First-principles data

LuInSe₂ (space group Amm2) was studied in DFT-PBEsol, where its mean atomic volume equals 22.6 Å³ per atom.
Within DFT-PBEsol, La₃NOSeS (space group Cm) is found to have a mean atomic volume of 22.7 Å³ per atom.
Within PET-OMat-S (machine-learned potential), LaYO₃ (space group Imma) is found to have a mean atomic volume of 15.7 Å³ per atom.
Within DFT-r2SCAN, Si₃N (space group P6₃22) is found to have a mean atomic volume of 12.2 Å³ per atom.
Zr₂MoAu (space group Fm3̄m) was studied in r²SCAN+SOC, where its mean atomic volume equals 19.0 Å³ per atom.
Within DFT-HSE06, Ca₃Ga₂As₄ (space group C2/c) is found to have a mean atomic volume of 24.4 Å³ per atom.
Within DFT-PBEsol, SrIn2O4 (space group Pnma) (-1% biaxial strain in the (010) plane) is found to have a mean atomic volume of 13.0 Å³ per atom. In experiments on unstrained SrIn2O4 (Pnma), the volume is 13.10 Å³/atom (diffraction).
ZnGa₂GeN₄ (space group I4̄2m) (biaxially strained by +3% in the (001) plane) was studied in PET-MAD-S 1.6+D3(BJ) (machine-learned potential), where its mean atomic volume equals 11.5 Å³ per atom.
Y3CuSnSe7 (space group P63) was studied in DFT (LDA), where its mean atomic volume equals 22.6 Å³ per atom.
Within PET-MAD-S 1.6 (machine-learned potential), TaAlRu₃ (space group Cmcm) is found to have a mean atomic volume of 14.4 Å³ per atom.
Hf₂VN₃ (space group Immm) was studied in DFT-PBEsol, where its mean atomic volume equals 10.6 Å³ per atom.
Within DFT-r2SCAN, ZnHgSi₂O₆ (space group R3) is found to have a mean atomic volume of 9.0 Å³ per atom.
Within r²SCAN+rVV10, ZrHf₂SSe₅ (space group P3m1) (-1.5% [112̄0] uniaxial strain) is found to have a mean atomic volume of 24.7 Å³ per atom.
InAlN₂ (space group P3m1) was studied in DFT-PBEsol, where its mean atomic volume equals 12.9 Å³ per atom.
monoclinic As2Se3 (space group P21/c) (-1% uniaxial strain along [001]) was studied in rVV10, where its mean atomic volume equals 26.6 Å³ per atom. In experiments on unstrained As2Se3 (P21/c), the volume is 25.62 Å³/atom (diffraction).
Zn₂Cd₄SeTe₅ (space group P3m1) (biaxially strained by -3% in the (0001) plane) was studied in CHGNet 0.3.0 (machine-learned potential), where its mean atomic volume equals 32.1 Å³ per atom.
Within LAK, Y2ZnIn (space group P4/mmm) is found to have a mean atomic volume of 25.7 Å³ per atom.
Within r²SCAN+SOC, W₆PtAl (space group Pm3̄) is found to have a mean atomic volume of 15.5 Å³ per atom.
Within DFT-PBEsol, lautite (CuAsS) (space group Pnma) is found to have a mean atomic volume of 18.9 Å³ per atom. Measurements on CuAsS (Pnma) find a volume of 19.37 Å³/atom (diffraction).
WSi (space group P2₁3) was studied in DFT-r2SCAN, where its mean atomic volume equals 14.4 Å³ per atom.
SrCaBr2 (space group R-3m) (-3% uniaxial strain along [1-100]) was studied in BLYP, where its mean atomic volume equals 41.2 Å³ per atom.
Within DFT-r2SCAN, AuNCO (space group R3̄) (pressurized to 4 GPa) is found to have a mean atomic volume of 15.6 Å³ per atom.
Within DFT-r2SCAN, MgHgTe₂ (space group P3m1) is found to have a mean atomic volume of 34.7 Å³ per atom.
Zn₃CdSe₄ (space group Amm2) was studied in HISS+SOC, where its mean atomic volume equals 25.3 Å³ per atom.